At the PBE level, B2 CoAl (remark: without LO-TO splitting) shows a highest Γ-point phonon frequency of 330 1/cm.
At the PET-OMat-S (machine-learned potential) level, Ce3 Sn1 in Pm3̄m, #221 (remark: without LO-TO splitting) shows a highest Γ-point phonon frequency of 125 1/cm.
According to MACE-MPA-0 (machine-learned potential), GeZn2O3 in P63mc (remark: without LO-TO splitting) has a highest Γ-point phonon frequency of 533 1/cm.
According to MACE-MPA-0 (machine-learned potential), BaSr2Ru3O9 in P4/mmm (remark: without LO-TO splitting) has a highest Γ-point phonon frequency of 610 1/cm.
At the PBE level, InAlPAs in R3m (+4.5% shear strain between [1-100] and [0001]) (remark: without LO-TO splitting) shows a highest Γ-point phonon frequency of 370 1/cm.
According to PET-OMat-S (machine-learned potential), a 2D sheet of Bi1 S3 Sb1 (+1.6% in-plane biaxial strain) (remark: without LO-TO splitting) has a highest Γ-point phonon frequency of 252 1/cm.
According to PET-OMAD-S+D3(BJ) (machine-learned potential), ordered In₀.₅Ga₀.₅S in P3̄m1, #164 (remark: without LO-TO splitting) has a highest Γ-point phonon frequency of 332 1/cm.
At the PBE level, Ag1 Cu1 In1 Sn1 in Pm, #6 (remark: without LO-TO splitting) shows a highest Γ-point phonon frequency of 177 1/cm.
At the r²SCAN level, Hf1 O6 Pb2 Ti1 in I4mm, #107 (5 GPa) (remark: without LO-TO splitting) shows a highest Γ-point phonon frequency of 851 1/cm.
At the PET-OMAD-S (machine-learned potential) level, Hg3 S1 Te2 in P3m1, #156 (uniaxial strain ε = +1.5% along [0001]) (remark: without LO-TO splitting) shows a highest Γ-point phonon frequency of 235 1/cm.
According to PET-MAD-S 1.6 (machine-learned potential), B2 TiZn ((001)-plane biaxial strain: -0.8%) (remark: without LO-TO splitting) has a highest Γ-point phonon frequency of 227 1/cm.
According to rVV10, Cl6 Li2 Re1 in R3̄, #148 (remark: not the ground state; without LO-TO splitting) has a highest Γ-point phonon frequency of 335 1/cm.
At the MACE-MPA-0 (machine-learned potential) level, As2 B1 Sc1 in P3m1, #156 (remark: doubtful: it relaxed to a cell whose proportions differ from the given one's by over 8%; without LO-TO splitting) shows a highest Γ-point phonon frequency of 439 1/cm.
At the PBE+D3(BJ) level, S4 W1 Zr1 in P6̄m2, #187 (remark: without LO-TO splitting) shows a highest Γ-point phonon frequency of 408 1/cm.
According to LDA, Si1 Ti1 in Cmmm, #65 (5 GPa) (remark: without LO-TO splitting) has a highest Γ-point phonon frequency of 389 1/cm.
According to PET-OMAD-S (machine-learned potential), ordered Hf₀.₅Zr₀.₅N in P4/mmm, #123 (remark: without LO-TO splitting) has a highest Γ-point phonon frequency of 526 1/cm.
According to PET-OMat-S (machine-learned potential), Co2Pt2SiGe in Pm (remark: without LO-TO splitting) has a highest Γ-point phonon frequency of 372 1/cm.
At the PBEsol level, PbZrO3 in Amm2 (+1.5% uniaxial strain along [010], other dimensions held) (remark: without LO-TO splitting) shows a highest Γ-point phonon frequency of 536 1/cm.
At the r²SCAN level, Ag1 In2 in Fm3̄m, #225 (remark: without LO-TO splitting) shows a highest Γ-point phonon frequency of 129 1/cm.
At the PET-MAD-S 1.6+D3(BJ) (machine-learned potential) level, a 2D sheet of ordered Mo₀.₅W₀.₅S₂ (+1.5% in-plane biaxial strain) (remark: without LO-TO splitting) shows a highest Γ-point phonon frequency of 417 1/cm.
According to PET-OMat-S+D3(BJ) (machine-learned potential), InAlAsSb in P3m1 (-0.5% uniaxial strain along [11-20]) (remark: without LO-TO splitting) has a highest Γ-point phonon frequency of 299 1/cm.
At the r²SCAN level, ordered Ga₀.₅Al₀.₅N in R3̄m, #166 (remark: without LO-TO splitting) shows a highest Γ-point phonon frequency of 785 1/cm.
According to PBEsol, Cd1 Li2 P2 Zn1 in R3m, #160 (remark: without LO-TO splitting) has a highest Γ-point phonon frequency of 392 1/cm.
At the PBE+D3(BJ) level, 1T-TiSe2 in P-3m1 (remark: without LO-TO splitting) shows a highest Γ-point phonon frequency of 313 1/cm.
According to PBEsol, CaZn5O6 in P3m1 (remark: without LO-TO splitting) has a highest Γ-point phonon frequency of 602 1/cm.
According to PET-MAD-S 1.6+D3(BJ) (machine-learned potential), 2H-CuInO₂ in P6₃/mmc, #194 ((112̄0)-plane biaxial strain: -0.8%) (remark: without LO-TO splitting) has a highest Γ-point phonon frequency of 738 1/cm. In experiments on unstrained CuInO2 (3-layer polytype, R-3m), the highest zone-centre phonon is 678 cm⁻¹ (powder, Raman).
According to LDA, Au1 Cs1 in Pm3̄m, #221 (uniaxial strain ε = -1.5% along [111]) (remark: without LO-TO splitting) has a highest Γ-point phonon frequency of 74 1/cm.
At the SevenNet-l3i5 (machine-learned potential) level, N1 Zr1 in P6₃/mmc, #194 (uniaxial strain ε = +1% along [0001]) (remark: without LO-TO splitting) shows a highest Γ-point phonon frequency of 725 1/cm.
At the PET-OMat-S (machine-learned potential) level, Pb11Si in P1 (remark: without LO-TO splitting) shows a highest Γ-point phonon frequency of 110 1/cm.
According to PET-OMat-S (machine-learned potential), Mo1 Pt4 Si6 Zr1 in Pm, #6 (remark: without LO-TO splitting) has a highest Γ-point phonon frequency of 396 1/cm.
At the optB88-vdW level, rock salt TaC (remark: without LO-TO splitting) shows a highest Γ-point phonon frequency of 536 1/cm.
At the PBE level, As1 Li2 N1 Pb1 in P4/mmm, #123 (+1% biaxial strain parallel to (001), zero out-of-plane strain) (remark: without LO-TO splitting) shows a highest Γ-point phonon frequency of 483 1/cm.